CuGe₂P₃ in Imm2, #44, using the CuGe₂As₃ cell parameters / PBEsol / density of states within about 0.2 eV of the Fermi energy 0.112 states/eV per atom
CaZrSb₂ (calcium zirconium antimonide) in R3m, #160 / optB86b-vdW / density of states within about 0.2 eV of the Fermi energy 0.315 states/eV per atom / Fermi-surface average of v_F 5.181 10⁵ m/s
Mg₂ScZn₆ intermetallic in P6/mmm, #191 / r2SCAN / density of states within about 0.2 eV of the Fermi energy 0.462 states/eV per atom
Ni₂AuCd intermetallic in P4/mmm, #123, +0.5% uniaxial deformation along [100] / LDA / density of states within about 0.2 eV of the Fermi energy 0.682 states/eV per atom / Fermi-surface average of v_F 3.663 10⁵ m/s / ΔE vs. the undeformed cell 0.059 meV/atom / σ (uniaxial, tension positive) 0.341 GPa
Y₃PdAg₂ intermetallic in P4/mmm, #123 / r²SCAN+D3(BJ)-ATM / density of states within about 0.2 eV of the Fermi energy 0.667 states/eV per atom
Rh₂Sn₃Pb intermetallic in Fmm2, #42 / PBEsol / density of states within about 0.2 eV of the Fermi energy 0.414 states/eV per atom
RuCo₅ intermetallic in P6̄2m, #189 / PBEsol / density of states within about 0.2 eV of the Fermi energy 1.471 states/eV per atom / spin polarization near E_F 13.65 % / maximum atom-resolved spin moment 1.339 Bohr magnetons
SrNiMnZn intermetallic in R3m, #160 / r2SCAN / density of states within about 0.2 eV of the Fermi energy 0.641 states/eV per atom / Fermi-surface average of v_F 3.738 10⁵ m/s / spin polarization near E_F -39.72 % / maximum atom-resolved spin moment 3.958 Bohr magnetons
Sr₃In₄ intermetallic in Immm, #71 / optB88-vdW / density of states within about 0.2 eV of the Fermi energy 0.519 states/eV per atom
LaPtSb (lanthanum platinum antimonide) in P6₃mc, #186 / HSE06 / density of states within about 0.2 eV of the Fermi energy 0.182 states/eV per atom
SrMg₂In₂ intermetallic in I4/mmm, #139 / HSE06 / density of states within about 0.2 eV of the Fermi energy 0.395 states/eV per atom
MoPd3 in I4/mmm / PBEsol / density of states within about 0.2 eV of the Fermi energy 0.759 states/eV per atom / Fermi-surface average of v_F 3.808 10⁵ m/s / arithmetic mean of the Voigt and Reuss shear moduli 104.6 GPa / Young's modulus E in the Hill approximation 274.6 GPa / single-crystal elastic constant C11 331.4 GPa / single-crystal elastic constant C12 210.8 GPa
Nb in Im-3m, +1.5% uniaxial strain along [001] / vdW-DF2 / density of states within about 0.2 eV of the Fermi energy 1.726 states/eV per atom / Fermi-surface average of v_F 4.998 10⁵ m/s / direction-averaged Drude plasma frequency 8.568 eV / Drude ħω_p (ab-plane component) 8.613 eV / c-axis Drude plasma frequency 8.477 eV / direction-averaged ρλ 4.122 10⁻¹⁶ Ω m² [measured: unstrained Nb (Im-3m): plasma energy = 7.91 eV (from infrared Drude fit, optical), product of resistivity and mean free path = 3.7 10⁻¹⁶ Ω m² (the empirical constant of Goodman and Kuhn)]
Zr₃Au₂Ga intermetallic in P4/mmm, #123 / PBEsol / density of states within about 0.2 eV of the Fermi energy 0.797 states/eV per atom / arithmetic mean of the Voigt and Reuss shear moduli 49.81 GPa / Young's modulus E in the Hill approximation 133.1 GPa / single-crystal elastic constant C11 164.0 GPa / single-crystal elastic constant C12 106.9 GPa / single-crystal elastic constant C13 119.8 GPa
BaMnGa₂Ge (barium manganese gallium germanide) in P4/mmm, #123 / HSE06 / density of states within about 0.2 eV of the Fermi energy 0.297 states/eV per atom / arithmetic mean of the Voigt and Reuss shear moduli 60.77 GPa / Young's modulus E in the Hill approximation 147.0 GPa / single-crystal elastic constant C11 211.9 GPa / single-crystal elastic constant C12 19.35 GPa / single-crystal elastic constant C13 15.46 GPa
LuCu2 in Fd-3m / MS2 / density of states within about 0.2 eV of the Fermi energy 0.717 states/eV per atom
AuSn₂ intermetallic in C2/c, #15 / WC / density of states within about 0.2 eV of the Fermi energy 0.415 states/eV per atom
In2AlAs3 in Cm / HSE12s / density of states within about 0.2 eV of the Fermi energy 0.323 states/eV per atom
CaPtAgGe2 in I-4m2 / PBEsol+U / density of states within about 0.2 eV of the Fermi energy 0.464 states/eV per atom
Sc₃RuAg₂ intermetallic in P4/mmm, #123, +1% uniaxial deformation along [001] / vdW-DF3-opt2 / density of states within about 0.2 eV of the Fermi energy 0.720 states/eV per atom / ΔE vs. the undeformed cell 0.541 meV/atom / σ (uniaxial, tension positive) 0.736 GPa
InGaPSb in P3m1, -3% biaxial strain in the (0001) plane, other dimensions held / MGGAC / density of states within about 0.2 eV of the Fermi energy 0.073 states/eV per atom
HfCu2Al in P63/mmc, on the lattice of TiCu2Al / r²SCAN-L / density of states within about 0.2 eV of the Fermi energy 0.286 states/eV per atom
Ti₄Cd₃ intermetallic in P6/mmm, #191, using the Ti₄In₃ cell parameters / r2SCAN / density of states within about 0.2 eV of the Fermi energy 0.875 states/eV per atom / spin polarization near E_F -7.26 % / maximum atom-resolved spin moment 0.900 Bohr magnetons
Ca₃MgCu₂ intermetallic in P4/mmm, #123, (100) biaxial strain, ε = +1% / r2SCAN / density of states within about 0.2 eV of the Fermi energy 0.792 states/eV per atom
Cu2ThSb2 in P-3m1 / MS1 (remark: doubtful: the cell isn't fully relaxed) / density of states within about 0.2 eV of the Fermi energy 0.187 states/eV per atom
Ru2PtAl3 in Cmmm, at 4.5 GPa / LDA+SOC / density of states within about 0.2 eV of the Fermi energy 0.274 states/eV per atom
TaRuIrAl in Pmmm / r2SCAN / density of states within about 0.2 eV of the Fermi energy 0.444 states/eV per atom / Fermi-surface average of v_F 5.097 10⁵ m/s
CrTiSi₂C₄ in P3m1, #156 / r²SCAN+SOC / density of states within about 0.2 eV of the Fermi energy 0.104 states/eV per atom / maximum atom-resolved spin moment 2.144 Bohr magnetons / maximum absolute site-resolved orbital moment m_orb 0.020 Bohr magnetons
BaGe₂ (barium germanide) in R3̄m, #166, using the SrGe₂ cell parameters / PBEsol / density of states within about 0.2 eV of the Fermi energy 0.253 states/eV per atom / Fermi-surface average of v_F 3.935 10⁵ m/s / c-axis Drude plasma frequency 2.186 eV / c-axis resistivity scaling figure of merit (ρ_0λ) 50.53 10⁻¹⁶ Ω m²
PtTe (platinum telluride) in R3̄m, #166, +2.4% uniaxial deformation along [11̄00] / rVV10 / density of states within about 0.2 eV of the Fermi energy 0.519 states/eV per atom / Fermi-surface average of v_F 7.276 10⁵ m/s / ΔE vs. the undeformed cell 3.369 meV/atom / σ (uniaxial, tension positive) 1.837 GPa
MnRhF₆ (manganese rhodium fluoride) in R3̄, #148 / r2SCAN (remark: not the ground state) / density of states within about 0.2 eV of the Fermi energy 0.677 states/eV per atom / spin polarization near E_F 100 % / maximum atom-resolved spin moment 3.593 Bohr magnetons
HfZrSe2Te2 in C2/m, -2.4% biaxial strain in the (100) plane, other dimensions held / MS-PBEl / density of states within about 0.2 eV of the Fermi energy 0.174 states/eV per atom